First-principles data

Formula & Symmetry & Functional & Result & expt. \\
\hline
Ta3MoB4 & Pmm2, #25 & DFT (r2SCAN) & mass density 12.88 g/cm3; energy relative to the most stable decomposition products 2 meV per atom; cohesive energy 7.58 eV atom⁻¹; density of states at the Fermi energy 0.32 per eV per atom & - \\
CsK3Br4 & P-6m2, #187 & DFT (r2SCAN) & mass density 2.38 g/cm3; energy relative to the most stable decomposition products 91 meV per atom; cohesive energy 2.98 eV atom⁻¹ & - \\
Co16C & Im-3m, #229 & DFT (r2SCAN) & E_form 0.09 eV atom⁻¹ & - \\
MgAl2Se4 & R-3m, #166 & hybrid DFT (HSE06) & calculated Eg (direct) 2.03 eV & - \\
Ti2Fe2GeAs & Pmc21 & DFT (r2SCAN) & net magnetization 0.00 Bohr magnetons per atom & - \\
barium triselenide & P-421m, #113 & DFT-PBE & volume per atom 29.2 Å³/atom & volume 28.15 Å³/atom (diffraction) \\
BaCo4S4 & I4/m, #87 & DFT (r2SCAN) & largest local moment 1.52 μB; saturation magnetisation μ_0M_s 0.00 T; modulus of the electron spin polarization P(EF) 0.0 %; lowest energy among non-FM spin configurations, referenced to FM -82 meV per magnetic atom & - \\
TbTmF6 & Fm-3m, #225 & DFT-PBE & E_form -4.12 eV atom⁻¹ & - \\
Ni2InSbO6 & R3, #146 & DFT (r2SCAN) & volume per atom 11.0 Å³/atom & - \\
PaPtGe & Pnma & DFT (r2SCAN) & largest local moment 0.78 μB; saturation magnetisation μ_0M_s 0.00 T; lowest energy among non-FM spin configurations, referenced to FM -7 meV per magnetic atom & - \\
strontium thiocyanate & C2/c, #15 & G0W0 from r2SCAN, before the exciton & calculated QP gap Eg (G₀W₀, no e–h interaction) 6.59 eV & - \\
Rb2HgPdF6 & Fm-3m, #225 & DFT (r2SCAN) & mass density 5.67 g/cm3; energy relative to the most stable decomposition products 14 meV per atom; cohesive energy 3.27 eV atom⁻¹ & - \\
TlAgF4 & I-4m2, #119 & DFT-PBE & E_form -1.50 eV atom⁻¹ & - \\
La3CoAl & R3, #146 & DFT (r2SCAN) & E_form -0.09 eV atom⁻¹ & - \\
iron orthotantalate & P21/c, #14 & r2SCAN+rVV10 & net magnetization 0.00 Bohr magnetons per atom & - \\
Fe4B & P21/c, #14 & DFT (r2SCAN) & calculated band gap Eg 0.00 eV & - \\